Calculated properties

According to HISS, LiC2O2 (C2/m) (-1% biaxial strain in the (010) plane) has a lowest optical phonon at the zone centre (negative if imaginary) of 90.24 cm⁻¹.
At the hybrid DFT (HSE06) level, tetragonal Mg3BN3 (P4/mmm, tetragonal) shows a computed smallest direct gap of 1.453 eV.
At the DFT (r2SCAN) level, Mg5CdZn4Sn2 (I4/mmm) (+0.8% biaxial strain in the (001) plane) shows a volume of 19.6 Å³ per atom.
According to DD-r2SCANH, tetragonal MgAl2Se4 (I-42m, tetragonal) (under biaxial strain of -1.5% in the (001) plane) has a computed smallest direct gap of 3.969 eV.
According to HLE17, tetragonal MnOsAl (P4/nmm, tetragonal) (ε_[100] = -1%, uniaxial) has a computed band gap of 0.00 eV.
At the DFT (r2SCAN) level, monoclinic ordered Mg0.25Zn0.5Cd0.25S0.25Te0.75 (Pm, monoclinic) shows a volume of 28.8 Å³ per atom.
According to HISS, montroydite (HgO) (Pnma, orthorhombic) (under biaxial strain of -2% in the (001) plane) has a computed smallest direct gap of 3.742 eV.
At the DFT (PBEsol) level, Ti3NbN2 (Imm2) shows a shear modulus (Hill average) of 91.36 GPa, a Young's modulus (Hill average) of 238.5 GPa, a Drude plasma energy (mean over directions) of 3.245 eV, a resistivity times mean free path, ρλ (mean over directions) of 15.19 10⁻¹⁶ Ω m², a Poisson's ratio (Hill average) of 0.305 and a longitudinal speed of sound in a polycrystal of 7.493 km/s.
According to HISS, hexagonal LiRh (P-6m2, hexagonal) has a lowest optical phonon at the zone centre (negative if imaginary) of 179.2 cm⁻¹.
According to DFT (r2SCAN), NiAs-type MgS (P63/mmc, hexagonal) has a computed smallest direct gap of 4.462 eV.
At the DFT (PBEsol) level, Cr3Si-type Mo3Pt shows a shear modulus (Hill average) of 93.70 GPa, a Young's modulus (Hill average) of 253.9 GPa, an elastic constant C11 of 532.1 GPa, an elastic constant C12 of 171.4 GPa, an elastic constant C44 of 58.49 GPa and a Poisson's ratio (Hill average) of 0.355.
Experiment gives SbOF (Pnma) a volume of 16.62 Å³/atom (diffraction). At the rVV10 level, monoclinic SbOF (P21, monoclinic) shows a volume of 16.2 Å³ per atom.
According to DFT (r2SCAN), trigonal CsLiSnF6 (P312, trigonal) (using the CsLiTiF6 cell parameters) has a static permittivity of 4.9.
At the r2SCAN+rVV10 level, trigonal HfZrTiTe6 (P3m1, trigonal) shows a lattice constant a of 3.918 Å, a lattice constant c of 20.00 Å, a density of 6.766 g/cm³ and a mean distance to the nearest neighbour of 2.852 Å.
Measurements on unstrained VPt3 (I4/mmm) find a saturation moment per atom of 0.025 μB (4.2 K, high-field magnetization to 150 kOe). According to HSEsol, TiAl3-type VPt3 (ε_[110] = +1.5%, uniaxial) has a net moment of 0.29 μB per atom.
According to PBE0, tetragonal Ag2Cu2TiS4 (I-42m, tetragonal) has a computed smallest direct gap of 3.517 eV, a shear modulus (Hill average) of 22.68 GPa, a Young's modulus (Hill average) of 59.94 GPa, an elastic constant C11 of 93.16 GPa, an elastic constant C12 of 33.91 GPa and an elastic constant C13 of 42.06 GPa.